First-principles data

When the (100) surface of Pb3SnSe4 (I4/mmm) (6.1 Å film) is calculated with HISS, the computed bandgap is 1.82 eV. When the Pb4S5Sn (110) surface (I4/m, #87) (6.6 Å film) is calculated with HSE06, the computed bandgap is 1.47 eV. Measurements on bulk Pb0.8Sn0.2S (alloy, Pnma) find a band gap of 1.22 eV (295 K, diffuse reflectance). We ran r2SCAN on the Ga3PdSr2 (11-20) surface (P-6m2, #187) (6.5 Å film) and found that its computed bandgap is 0.00 eV. When Au2CuTa3Zn6 (Cmmm, #65) is calculated with HSE06, the computed bandgap is 0.00 eV. We ran r2SCAN on Nb5W (C2/m, #12) and found that its computed bandgap is 0.00 eV. We ran HSE06 on the Bi3InTe4 (100) surface (I4/mmm, #139) (6.4 Å film) and found that its computed bandgap is 0.00 eV. We ran r2SCAN+SOC on the Ag3Mg (0001) surface (P63/mmc, #194) (7.1 Å film) and found that its computed bandgap is 0.00 eV. We ran HSE06 on the (010) surface of Ti4Mo (P21/m) (8.7 Å film) and found that its computed bandgap is 0.00 eV.